* Co2AgCu2In (P3m1): GGA-PBEsol density of states within about 0.2 eV of the Fermi level 1.103 states/eV per atom, spin polarisation near the Fermi level -63.48 %, largest spin moment on one atom 1.121 μB
* Ba4NiBiO8 (Cmmm): PBEsol+DMFT largest lasting moment of a d shell in the paramagnet 0.571 μB, largest instantaneous moment of a d shell 1.307 μB, mass enhancement of the quasiparticles 2.196
* CdO (Fm-3m): r²SCAN density of states within about 0.2 eV of the Fermi level 0.120 states/eV per atom
* MnTi3S6 (R-3): MACE-MPA-0 (machine-learned potential) lowest optical phonon at the zone centre (negative if imaginary) 127.7 cm⁻¹
* Pd2Fe5Cr (I4/mmm): GGA-PBEsol (remark: doubtful) lowest optical phonon at the zone centre (negative if imaginary) 121.9 cm⁻¹
* ZnCN2 (P63/mmc): HSE bulk modulus 119 GPa
* VRe3Te8 (R-3m): rev-vdW-DF2 density 9.337 g/cm³, mean distance to the nearest neighbour 2.705 Å, lattice constant a 6.950 Å, lattice constant c 20.80 Å, mean distance from the Re site to its 6 nearest neighbours 2.720 Å
* InY3S6 (Cmc21), -2.25% uniaxial strain along [100], other dimensions held: r²SCAN energy relative to the unstrained cell 5.486 meV/atom, uniaxial stress, positive in tension -3.262 GPa
* TiTeSe2 (Pm), +1.2% uniaxial strain along [100]: r2SCAN+D3(BJ) (remark: doubtful: the average over energy may be far from the value at the Fermi level itself, and can even change the other way) density of states within about 0.2 eV of the Fermi level 0.168 states/eV per atom
* In2BiScO6 (P-6m2): r²SCAN energy of formation -2.09 eV/atom
* Pt7Ge4 (Imm2), on the lattice of Ni7Ge4: BEEF-vdW density of states within about 0.4 eV of the Fermi level 0.309 states/eV per atom
* C8H8BrNO2 (P21), at 1 GPa: r2SCAN+D3(BJ) lowest optical phonon at the zone centre (negative if imaginary) 31.21 cm⁻¹
* W3NbS6Te2 (Imm2): MACE-MPA-0 (machine-learned potential) (remark: doubtful: it includes the strain energy of another functional's geometry) energy of formation -0.65 eV/atom
* Y6Te2S (C2/m): PET-MAD-S 1.6 (machine-learned potential) (remark: without LO-TO splitting) top optical phonon 259 cm-1
* In4GaP4Bi (R3m), -3% biaxial strain in the (0001) plane: GFN1-xTB (tight binding) volume 27.1 Å³/atom
* Na2InH5 (P4/mmm): N12 (remark: doubtful: the cell is unstable against strain in DFT) elastic constant C11 36.41 GPa, elastic constant C12 0.77 GPa, elastic constant C13 9.06 GPa, elastic constant C33 77.42 GPa, elastic constant C44 -7.09 GPa
* cubic Laves phase Ir2U: GGA-PBEsol elastic constant C44 125.2 GPa, largest spin moment on one atom 1.097 μB, Poisson's ratio (Hill average) 0.320, longitudinal speed of sound in a polycrystal 4.455 km/s, transverse speed of sound in a polycrystal 2.295 km/s, elastic Debye temperature 296.9 K; vs experimental value: Debye temperature = 227 K (polycrystal, calorimetric, T^3 term of the specific heat)
* PbHg4Se2Te3 (R3m): r²SCAN density 7.295 g/cm³, mean distance to the nearest neighbour 2.798 Å, lattice constant a 4.590 Å, lattice constant c 58.02 Å, mean distance from the Pb site to its 4 nearest neighbours 3.019 Å
* Al5Ga3PAs7 (R3m), at 3 GPa: r²SCAN hole mass (harmonic mean over directions) 0.269 m_e
* PtNiTa (C2/m), at 6 GPa: r²SCAN (remark: doubtful: the average over energy may be far from the value at the Fermi level itself, and can even change the other way) density of states within about 0.4 eV of the Fermi level 0.412 states/eV per atom
* CuHg2GaSe4 (Aem2): mBEEF (remark: doubtful: it includes the strain energy of another functional's geometry) energy of formation -0.34 eV/atom
* AlFeU (P-62m): mBEEF (remark: doubtful: it includes the strain energy of another functional's geometry) energy of formation -0.01 eV/atom; vs experimental value: formation enthalpy = -74.1 kJ/mol (high-temperature calorimetry)
* GaAlLi2K4P4 (I222), +1.5% biaxial strain in the (001) plane, other dimensions held: GLLB-SC calculated smallest direct gap 3.377 eV
* Co3Ru2Si10 (R-3m), at 10 GPa: GGA-PBEsol density of states within about 0.4 eV of the Fermi level 0.369 states/eV per atom